DFT results

Experiment gives bulk InAs0.4Sb0.6 (alloy, F-43m) an optical gap of 0.1 eV (298 K, approximate composition of gap minimum; may be raised by Moss-Burstein shift, optical absorption). DFT-PBE predicts that ordered InAs0.4Sb0.6(100) surface (I-4m2, no. 119) (9.2 Å thin film) has a calculated bandgap of 0.6 eV. DFT (LDA) gives a sheet of Ni2Cl3Br (C2/m) (2 layers) a calculated bandgap of 0.4 eV. r²SCAN+D3(BJ) predicts that ordered Mo0.75W0.25S3 (P4, no. 75) has a calculated bandgap of 1.1 eV. DFT-PBE gives a (100) surface slab of MoTiSi2 (roughly 8 angstroms thick, using the ordered phase's crystallographic axes) a calculated bandgap of 0.0 eV. Experimentally, bulk B2O3 (amorphous) has an optical gap of 7.2 eV. HSE06@PBE gives a 2D form of B2O3 (R-3c, no. 167) (number of layers: 2) a calculated bandgap of 7.1 eV. HSE06@PBE predicts that ZnK4P2(11-20) surface (R-3m, no. 166) (11.2 Å thin film) has a calculated bandgap of 1.2 eV. Experiment gives BN (P-6m2) an optical gap of 6.1 eV (film, 1 layer, 10 K, deep-UV reflectance and photoluminescence). PBE0@PBE predicts that a 2D form of BN (P-6m2, no. 187) (number of layers: 3) has a calculated bandgap of 6.5 eV. Experiment gives bulk Cr (Im-3m) a band gap of 0 eV (a metal, no gap). WC gives the (111) surface of Cr (Im-3m) (7.3 Å film) a calculated bandgap of 0.0 eV. HSE06@PBE predicts that BaCdAs2O7 (P-1) has a calculated bandgap of 4.4 eV. DFT-PBE gives the (11-20) surface of KAgIn2Se2 (P-3m1) (4.1 Å film) a calculated bandgap of 0.9 eV. Experiment gives bulk PbCO3 (Pnma) a band gap of 4.4 eV. HSE06@PBE predicts that aragonite-type PbCO3(001) surface (17.1 Å thin film) has a calculated bandgap of 5.0 eV. When SnSe (alpha phase monolayer, staggered black-phosphorus type, Pnma) is measured, the band gap is 2.12 eV (monolayer, film, 4.2 K, scanning tunneling spectroscopy). DFT-r2SCAN predicts that a 2D form of alpha-SnSe (Pnma, no. 62) (number of layers: 2) (remark: doubtful) has a calculated bandgap of 1.1 eV.